At the rMS-RPBEl level, tetragonal Ag4AlSnSb2 (space group P-4m2) shows a volume of 20.7 Å³ per atom.
According to PET-MAD-S 1.6 (machine-learned potential), rhombohedral ZnSiCl6 (space group R-3) has a volume of 20.4 Å³ per atom.
According to r²SCAN, orthorhombic Cs4SrCaMg2Bi4 (space group Fmm2) has a volume of 43.2 Å³ per atom.
At the CHGNet 0.3.0 (machine-learned potential) level, orthorhombic YZnGa (space group Imm2) shows a volume of 20.2 Å³ per atom.
At the r²SCAN level, rhombohedral Mg2YbWO6 (space group R3) shows a volume of 11.0 Å³ per atom.
At the LDA level, orthorhombic KTl3I4 (space group Cmmm) shows a volume of 38.6 Å³ per atom.
According to PET-OMat-S (machine-learned potential), monoclinic Ti2Ni2SiGe (space group P21/m) (at a pressure of 4 GPa) has a volume of 13.3 Å³ per atom.
According to rVV10, orthorhombic GeO (space group Cmc21) has a volume of 15.6 Å³ per atom.
According to r²SCAN, tetragonal Ga3BP4 (space group I-42m) (at a pressure of 3 GPa) has a volume of 17.3 Å³ per atom.
According to GGA-PBEsol, monoclinic CuGeSiP3 (space group Cm) (under biaxial strain of -1.5% in the (100) plane) has a volume of 18.0 Å³ per atom.
At the rev-vdW-DF2 level, trigonal Zr2TiVS8 (space group P-3m1) (at a pressure of 2 GPa) shows a volume of 19.2 Å³ per atom.
At the GGA-PBEsol level, orthorhombic Mg2VO3 (space group Immm) shows a volume of 9.3 Å³ per atom.
According to GGA-PBEsol, Ag4Tl4S6TeSe (space group P1) (+2.4% uniaxial strain along [001]) has a volume of 26.5 Å³ per atom.
According to GGA-PBEsol, rhombohedral CdOsBr6 (space group R-3) has a volume of 25.9 Å³ per atom.
According to PET-OMat-S (machine-learned potential), Lu2GeTe (space group I-42d) has a volume of 36.0 Å³ per atom.
In experiments on C6H6N2O5 (P21/c) at ambient pressure, the volume is 10.14 Å³/atom (150 K, diffraction). At the r2SCAN+D3(BJ) level, monoclinic C6H6N2O5 (space group P21/c) (at a pressure of 4 GPa) shows a volume of 8.3 Å³ per atom.